Within DFT-PBEsol, WMoN₂ (P3m1, no. 156) (+1.5% uniaxial strain parallel to [0001]) is found to have a volume of 11.6 A^3/atom.
Cs₂Sn₄Cl₅Br₅ (Cm, no. 8) (-1.2% uniaxial strain parallel to [100]) was studied in PET-OMAD-S (machine-learned potential), where its volume equals 31.2 A^3/atom.
Within DFT-PBEsol, Hf2Zr3CN4 (R-3m) is found to have a volume of 11.8 A^3/atom.
When CO2 (Pa-3) is measured, the volume is 14.82 Å³/atom (150 K, diffraction). Within PET-OMAD-S (machine-learned potential), CO₂ (C222₁, no. 20) is found to have a volume of 7.9 A^3/atom.
Experiment gives BN (F-43m) a volume of 5.91 Å³/atom (diffraction). wurtzite BN was studied in DFT (LDA), where its volume equals 5.8 A^3/atom.
Within DFT-r2SCAN, Mg₄Se₃S (P4̄3m, no. 215) is found to have a volume of 25.2 A^3/atom.
Experiment gives ZnS (F-43m) a volume of 19.78 Å³/atom (diffraction). zincblende ZnS was studied in PBE+D3(BJ), where its volume equals 19.5 A^3/atom.
As measured, InNbO4 (P2/c) has a volume of 11.96 Å³/atom (diffraction). Within DFT-PBEsol, InNbO4 (P-4m2) is found to have a volume of 11.2 A^3/atom.
TiVWGe₆ (P2, no. 3) was studied in RPBE, where its volume equals 15.8 A^3/atom.
Within MACE-MPA-0 (machine-learned potential), Mg₆SeTe₅ (Cmmm, no. 65) ((001) plane strained biaxially by +0.8%) is found to have a volume of 26.1 A^3/atom.
PdAuSn₈ (C222, no. 21) (+1.5% uniaxial strain parallel to [010]) was studied in MACE-MPA-0 (machine-learned potential), where its volume equals 25.5 A^3/atom.
GaAl₃Sb₄ (Pmm2, no. 25) (P = 2 GPa) was studied in PET-OMAD-S (machine-learned potential) (remark: doubtful: it relaxed to a cell whose proportions differ from the given one's by over 8%), where its volume equals 26.8 A^3/atom.
Pb₂ZrSnO₆ (P4mm, no. 99) was studied in DFT-PBE, where its volume equals 14.8 A^3/atom.
CrMoN₂ (P3̄m1, no. 164) ((0001) plane strained biaxially by +2%) was studied in DFT-PBEsol, where its volume equals 9.1 A^3/atom.
Pd₂CuAl (P6̄m2, no. 187) (P = 4 GPa) was studied in EAM (force field) (remark: doubtful: it relaxed to a cell whose proportions differ from the given one's by over 8%), where its volume equals 14.2 A^3/atom.
Measurements on Ta (P-421m) find a volume of 18.34 Å³/atom (diffraction). omega-Ta (P6/mmm) was studied in DFT-PBEsol, where its volume equals 18.0 A^3/atom.
CrNiO₂ (P3m1, no. 156) was studied in DFT-PBE, where its volume equals 9.8 A^3/atom.
Within AM05, Be₁₂Pt (I4/mmm, no. 139) (+0.75% uniaxial strain parallel to [001]) is found to have a volume of 8.4 A^3/atom.
Within PET-OMat-S (machine-learned potential), PdCo3Ge4 (Pm) is found to have a volume of 14.1 A^3/atom.
MgCuGaAl3O8 (R3m) was studied in DFT-PBEsol, where its volume equals 9.7 A^3/atom.
Within DFT-PBEsol, LiPtF₆ (R3̄, no. 148) ((0001) plane strained biaxially by -0.75%) is found to have a volume of 12.1 A^3/atom.
Cs₂AgBiF₆ (Fm3̄m, no. 225) was studied in PET-OMAD-S (machine-learned potential), where its volume equals 20.1 A^3/atom.
Mg₃Gd₈Co (P6₃mc, no. 186) was studied in PBE+U, where its volume equals 28.9 A^3/atom.
Within LAK, CsBiF₄ (R3̄m, no. 166) is found to have a volume of 19.9 A^3/atom.